Task: estimate the LDA result for CuScF2Br2 in P4mm (on the lattice of CuScF2Cl2).
Answer: density of states within about 0.2 eV of the Fermi energy 0.155 states/eV per atom

Q: What does SevenNet-0 (machine-learned potential) give for Cd3In in Pm-3m?
A: The C11 is 35.18 GPa, the C12 is 34.98 GPa and the C44 is -6.47 GPa.

Q: What does revPBE give for silver?
A: The C44 is 37.31 GPa, the isotropic Poisson ratio (VRH) is 0.357, the aggregate compressional wave velocity V_P is 3.392 km/s, the v_t (polycrystal) is 1.597 km/s and the elastic-constant Debye temperature T_D is 202.5 K.
As measured, it has a C44 of 44.8 GPa (single crystal, 293 K, ultrasonic), a Poisson's ratio of 0.367 (293 K, isotropic aggregate), a longitudinal speed of sound of 3700 m/s, or 3.7 km/s (298 K, approximate typical value), a transverse speed of sound of 1690 m/s (fcc) and a Debye temperature of 215 K (fcc).

Task: estimate the MEAM (force field) result for 2H-SiC in P63mc (started as wurtzite).
Answer: relative energy E_rel (reference: R3m structure) -378.6 meV atom⁻¹

Q: What does r²SCAN give for GeHf2O8Zr in #160?
A: The orientationally averaged effective hole mass (harmonic average) is 1.098 m0.

Q: What does r2SCAN+D3(BJ) give for Au8S in #71 (started as Immm)?
A: The density of states within about 0.2 eV of the Fermi energy is 0.290 states/eV per atom.

Q: What does WC give for La2O4Pt in #139 (remark: doubtful)?
A: The density of states within about 0.2 eV of the Fermi energy is 0.303 states/eV per atom.

Q: What does PBE+U give for CoNiSnO4 in Imma?
A: The magnetic moment is 0.14 μB/atom.

Q: What does GFN1-xTB (tight binding) give for MoPtSe4 in #12 (remark: doubtful: it relaxed to a cell whose proportions differ from the given one's by over 8%)?
A: The lowest Γ-point phonon frequency excluding acoustic modes (imaginary reported as negative) is -98.36 1/cm.

Task: estimate the PBEsol result for CuMn2S4 in Fd-3m (at 1.5 GPa).
Answer: theoretical band gap 0.00 eV

Task: estimate the RPBE result for Mn2O7SiTe in #8.
Answer: maximum spin magnetic moment on a single atom 3.634 μB

Task: estimate the PET-OMat-S (machine-learned potential) result for CGe3Si4 in #38 (+0.8% uniaxial strain along [010]).
Answer: strain energy E_s 0.653 meV atom⁻¹ and longitudinal stress in uniaxial tension (+) or compression (−) 1.330 GPa

Task: estimate the PET-MAD-S 1.6+D3(BJ) (machine-learned potential) result for Al4SSe2Te in #156.
Answer: formation energy -0.74 eV per atom

Task: estimate the LDA result for MgO6Si2Zn in #26 (on the lattice of MgZnGe2O6).
Answer: electron band mass 0.28 m0

Task: estimate the PBEsol result for MgLa6Al in P4/mmm (+1% uniaxial strain along [001]).
Answer: density of states within about 0.2 eV of the Fermi energy 1.295 states/eV per atom, strain energy E_s 0.440 meV atom⁻¹ and longitudinal stress in uniaxial tension (+) or compression (−) 0.426 GPa

Q: What does RPBE give for fcc cobalt?
A: The cell volume per atom is 11.3 Å³/atom.
Measurements on Co (Fm-3m) find a volume of 11.13 Å³/atom (diffraction).

Q: What does rev-vdW-DF2 give for Sn2ZrHfO6 in Pmm2 (on the lattice of Ge2ZrHfO6)?
A: The theoretical band gap is 1.31 eV.

Task: estimate the SevenNet-l3i5 (machine-learned potential) result for O6RbRu2Sc in #123.
Answer: formation energy -1.41 eV per atom

Q: What does PBE give for AlGaNi2 in #123 (+2% biaxial strain in the (110) plane, other dimensions held)?
A: The density of states within about 0.2 eV of the Fermi energy is 0.445 states/eV per atom, the average Fermi velocity is 6.693 10⁵ m/s, the strain energy E_s is 9.671 meV atom⁻¹ and the avg. in-plane stress (+ = tension) is 5.975 GPa.

Task: estimate the PBE+D3(BJ) result for Mo3Se8W in #187 (+0.5% uniaxial strain along [1-100]).
Answer: ⟨ε_⊥⟩ -0.090 %

Q: What does rev-vdW-DF2 give for aluminum phosphide in #194 (at 2 GPa)?
A: The cell volume per atom is 22.7 Å³/atom.

Q: What does PBE give for CoMn2PdSb2 in #160?
A: The volumetric mass density is 7.917 g/cm³, the avg. NN distance r_NN is 2.532 Å, the unit-cell edge length a is 4.227 Å, the cell length c is 21.09 Å and the average distance from the Pd site to its 8 nearest neighbors is 2.670 Å.

Task: estimate the PBE+D3(BJ) result for silver iodide-IV (-1.5% biaxial strain in the (001) plane).
Answer: theoretical band gap 1.21 eV
In the lab, unstrained AgI (wurtzite, P63mc) shows a band gap of 2.8 eV (300 K).

Task: estimate the PBE result for antimony in #225.
Answer: cell volume per atom 27.5 Å³/atom
As measured, it has a volume of 24.49 Å³/atom (diffraction).